Simulation summary

## ZrCuIn (space group F-43m)
SCAN results
enthalpy of formation: -0.4 eV atom⁻¹

## La2O2Se (space group P-3m1)
optB88-vdW results
atomic volume: 21 Å³ per atom
expt.: volume 20.44 Å³/atom (diffraction)

## tetragonal AgCuBa₂C (space group P4/mmm)
r2SCAN results
mass per unit volume: 5.875 g/cm3
mean NN distance: 2.621 angstrom
lattice parameter a: 5.904 angstrom
cell length c: 3.714 angstrom
mean bond length between the Cu site and its 2 nearest neighbours: 1.857 angstrom

## AlSnTe3 (space group P-31m), +2% biaxial strain in the (0001) plane, other dimensions held
RS-DDH results
calculated band gap: 0.7 eV

## hexagonal Co₅W (space group P6̄2m)
r2SCAN results
mass per unit volume: 11.70 g/cm3
mean NN distance: 2.486 angstrom
lattice parameter a: 4.378 angstrom
cell length c: 4.092 angstrom
mean bond length between the W site and its 12 nearest neighbours: 2.542 angstrom

## MgCdZn2TeSe3 (space group Cm), +0.75% shear strain between [010] and [001]
LDA results
energy difference ΔE with respect to the unstrained lattice: 0.097 meV atom⁻¹
shear stress component: 0.166 GPa

## rhombohedral Al₃Ga₂As₄P (space group R3m)
PET-OMat-S (machine-learned potential) results
atomic volume: 23 Å³ per atom

## tetragonal SnIn₂MgAs₄ (space group I4̄2m)
LDA results
calculated minimum direct energy gap: 0.150 eV

## cubic AlWNb₆ (space group Pm3̄)
r2SCAN+D3(BJ)+SOC results
atomic volume: 17 Å³ per atom

## orthorhombic YMgNO (space group Pmc2₁)
PBEsol results
atomic volume: 14 Å³ per atom

## orthorhombic AlIr₂Mg₂ (space group Immm)
r2SCAN results
electrical resistivity at 300 K: 12 μΩ cm

## hexagonal Hf₂NS (space group P6₃/mmc)
PBEsol results
stiffness matrix element C33: 321.5 GPa
stiffness matrix element C44: 147.1 GPa
Poisson's ratio (Voigt–Reuss–Hill average): 0.275
longitudinal acoustic velocity (polycrystalline average): 5.333 km/s
aggregate shear-wave velocity VS: 2.971 km/s
Debye temperature derived from elastic moduli: 408.5 K